First-principles data

BN, (110) film, about 8 Å thick, with In for the outermost B / DFT (PBE) / computed energy band gap: 0.00 eV
Bi4InSbTe9 (Cm), 2D form, 1 layer / PBE+D3(BJ) / computed energy band gap: 0.66 eV
TiVCo2Si2 (P21/m), (010)-oriented surface, 3.6 Å film / DFT (PBE) / computed energy band gap: 0.00 eV
WMoS3Se (Pm), sheet, 3 layers / optB86b-vdW / computed energy band gap: 0.56 eV
nickel monoaluminide (C2/m) / vdW-DF-C09 / computed energy band gap: 0.00 eV; vs experimental value: NiAl (CsCl structure, Pm-3m): band gap = 0 eV (metallic, no gap)
WSSe (R3m), 2D form, 1 layer / LAK / computed energy band gap: 2.01 eV; vs experimental value: WSSe (R3m): optical gap = 1.77 eV (film, 1 layer, 295 K, micro-photoluminescence peak)
yttrium orthoaluminate (R-3c), (11-20)-oriented surface, 10.6 Å film / HSE06@PBE / computed energy band gap: 5.64 eV
CdHgZn2Cl8, sheet / DFT (PBE) / computed energy band gap: 2.70 eV
ThCo2Si2 (I4/mmm) / r2SCAN meta-GGA / computed energy band gap: 0.00 eV
HfW2TiO8 (Cmmm), (010)-oriented surface, 3.4 Å film / DFT (PBEsol) / computed energy band gap: 0.00 eV
Ca2ZnWO6 (P21/c) / HSE06 hybrid DFT / computed energy band gap: 4.43 eV
Mg2Zn, slab cut parallel to the (001) plane, about 14 Å thick, with In for the outermost Mg / DFT (PBEsol) / computed energy band gap: 0.00 eV
NaLiAl2O4 (C2/m), (010)-oriented surface, 7.1 Å film / DFT (PBE) / computed energy band gap: 3.12 eV
SnGe (R-3m), (11-20)-oriented surface, 4.3 Å film, hydrogen-capped / DFT (PBE) / computed energy band gap: 1.71 eV
alpha-germanium monosulfide, 2D form, 1 layer / GLLB-SC / computed energy band gap: 2.76 eV; vs experimental value: GeS (Pnma): band gap = 1.6 eV (nanostructure, 60 layers, absorption edge)
BaSnPCl (R3m), 2D form, 1 layer / HSE06 hybrid DFT / computed energy band gap: 1.76 eV